Relaxed structures from a DFT study of S on Ge's site in Ge (Fd-3m)

They can include metastable forms and reference structures, such as a clean host or a free molecule. Learned potentials proposed many of the starting structures, and made any amorphous part.

A periodic cell (Ge53S), relaxed in r2SCAN with forces of up to 0.10 eV/Å left:
54
Lattice="8.5147 -8.5147 0 8.5147 0 8.5147 0 -8.5147 8.5147" pbc="T T T"
S 8.707 -8.324 1.264
Ge 4.986 -3.528 2.114
Ge 7.712 -6.328 2.19
Ge 2.181 -0.807 2.19
Ge 3.557 -4.956 3.523
Ge 9.208 -10.696 3.556
Ge 6.336 -7.817 3.552
Ge 7.818 -9.211 4.917
Ge 4.943 -6.377 4.949
Ge 10.66 -6.367 4.939
Ge 2.134 -3.575 4.955
Ge 7.807 -3.526 4.958
Ge 4.984 -0.706 4.96
Ge 6.405 -10.625 6.345
Ge 9.234 -7.793 6.349
Ge 9.276 -13.511 6.422
Ge 12.061 -10.644 6.357
Ge 3.525 -7.754 6.413
Ge 6.385 -4.966 6.355
Ge 7.843 -12.032 7.74
Ge 4.996 -9.189 7.739
Ge 10.65 -9.212 7.763
Ge 7.815 -6.378 7.762
Ge 13.489 -6.362 7.785
Ge 4.928 -3.587 7.753
Ge 10.666 -3.541 7.783
Ge 7.733 -0.784 7.796
Ge 1.962 -6.56 7.922
Ge 12.006 -13.537 9.151
Ge 6.409 -13.429 9.17
Ge 14.827 -10.717 9.203
Ge 3.598 -10.621 9.169
Ge 9.233 -10.622 9.202
Ge 6.404 -7.795 9.201
Ge 12.066 -7.793 9.195
Ge 9.234 -4.962 9.195
Ge 10.668 -12.052 10.58
Ge 7.826 -9.2 10.619
Ge 13.468 -9.231 10.601
Ge 4.973 -6.363 10.582
Ge 10.652 -6.376 10.612
Ge 7.796 -3.564 10.604
Ge 12.092 -16.287 12.038
Ge 14.902 -13.49 12.042
Ge 9.259 -13.446 12.038
Ge 6.408 -10.618 12.047
Ge 12.059 -10.642 12.039
Ge 9.242 -7.788 12.055
Ge 13.497 -12.049 13.439
Ge 10.686 -9.191 13.457
Ge 7.839 -6.348 13.461
Ge 14.931 -16.271 14.889
Ge 12.083 -13.461 14.872
Ge 9.275 -10.613 14.885

A periodic cell (Ge53S, charge -1, net moment 1 μB), relaxed in r2SCAN with forces of up to 0.14 eV/Å left:
54
Lattice="8.5147 -8.5147 0 8.5147 0 8.5147 0 -8.5147 8.5147" pbc="T T T"
Ge 7.769 -6.376 2.067
Ge 4.931 -3.583 2.149
Ge 2.137 -0.739 2.058
Ge 9.229 -10.618 3.502
Ge 6.405 -7.802 3.508
Ge 3.522 -4.996 3.596
Ge 7.793 -9.236 4.902
Ge 10.622 -6.406 4.924
Ge 2.079 -3.544 4.948
Ge 4.967 -6.44 4.956
Ge 7.78 -3.559 4.97
Ge 4.956 -0.734 4.966
Ge 9.144 -13.469 6.382
Ge 6.376 -10.656 6.355
Ge 12.05 -10.673 6.39
Ge 3.553 -7.886 6.385
Ge 9.204 -7.828 6.359
Ge 6.357 -4.983 6.392
Ge 2.822 -5.691 7.037
Ge 7.75 -12.063 7.787
Ge 4.967 -9.281 7.783
Ge 10.627 -9.237 7.782
Ge 7.795 -6.406 7.782
Ge 13.462 -6.391 7.783
Ge 10.642 -3.572 7.78
Ge 4.996 -3.521 7.832
Ge 7.828 -0.687 7.813
Ge 6.341 -13.476 9.22
Ge 12.06 -13.483 9.239
Ge 3.554 -10.689 9.216
Ge 9.199 -10.658 9.208
Ge 14.928 -10.616 9.239
Ge 6.372 -7.832 9.207
Ge 12.051 -7.82 9.213
Ge 9.213 -4.982 9.212
S 9.183 -16.358 9.256
Ge 10.631 -12.071 10.62
Ge 7.792 -9.239 10.633
Ge 13.486 -9.223 10.63
Ge 4.96 -6.397 10.618
Ge 10.643 -6.39 10.626
Ge 7.809 -3.545 10.626
Ge 12.054 -16.34 12.032
Ge 9.2 -13.49 12.034
Ge 14.888 -13.492 12.029
Ge 12.051 -10.661 12.03
Ge 9.218 -7.814 12.049
Ge 6.37 -10.661 12.058
Ge 13.468 -12.078 13.446
Ge 10.653 -9.238 13.444
Ge 7.795 -6.377 13.445
Ge 14.908 -16.306 14.893
Ge 12.045 -13.504 14.865
Ge 9.239 -10.638 14.896

A periodic cell (Ge53S, charge -2), relaxed in r2SCAN with forces of up to 0.17 eV/Å left:
54
Lattice="8.5147 -8.5147 0 8.5147 0 8.5147 0 -8.5147 8.5147" pbc="T T T"
Ge 7.826 -6.307 2.023
Ge 2.213 -0.769 2.068
Ge 4.938 -3.573 2.204
Ge 9.292 -10.619 3.533
Ge 6.458 -7.722 3.502
Ge 3.534 -4.99 3.652
Ge 7.832 -9.201 4.885
Ge 10.636 -6.4 4.929
Ge 4.985 -6.447 4.998
Ge 2.077 -3.562 5.019
Ge 7.803 -3.539 5.022
Ge 4.982 -0.719 5.029
Ge 12.071 -10.678 6.437
Ge 6.417 -10.62 6.357
Ge 3.572 -7.883 6.439
Ge 9.228 -7.815 6.383
Ge 6.366 -4.969 6.433
Ge 9.152 -13.484 6.458
Ge 2.835 -5.698 7.102
Ge 7.748 -12.041 7.82
Ge 4.994 -9.289 7.818
Ge 10.648 -9.226 7.812
Ge 7.812 -6.399 7.808
Ge 13.49 -6.368 7.809
Ge 10.672 -3.572 7.795
Ge 4.998 -3.533 7.897
Ge 7.898 -0.665 7.855
Ge 9.217 -10.646 9.244
Ge 14.966 -10.604 9.245
Ge 6.39 -7.827 9.242
Ge 12.079 -7.805 9.238
Ge 9.238 -4.974 9.236
Ge 12.062 -13.495 9.305
Ge 6.328 -13.431 9.274
Ge 3.598 -10.718 9.252
S 9.201 -16.442 9.393
Ge 10.644 -12.057 10.675
Ge 7.803 -9.234 10.677
Ge 13.54 -9.193 10.651
Ge 4.976 -6.405 10.674
Ge 10.667 -6.379 10.661
Ge 7.843 -3.527 10.655
Ge 12.087 -10.627 12.049
Ge 12.073 -16.371 12.069
Ge 9.184 -13.473 12.07
Ge 14.917 -13.482 12.059
Ge 6.38 -10.652 12.113
Ge 9.239 -7.806 12.087
Ge 13.493 -12.058 13.469
Ge 10.675 -9.233 13.486
Ge 7.809 -6.375 13.489
Ge 12.066 -13.505 14.872
Ge 9.25 -10.635 14.932
Ge 14.941 -16.317 14.952
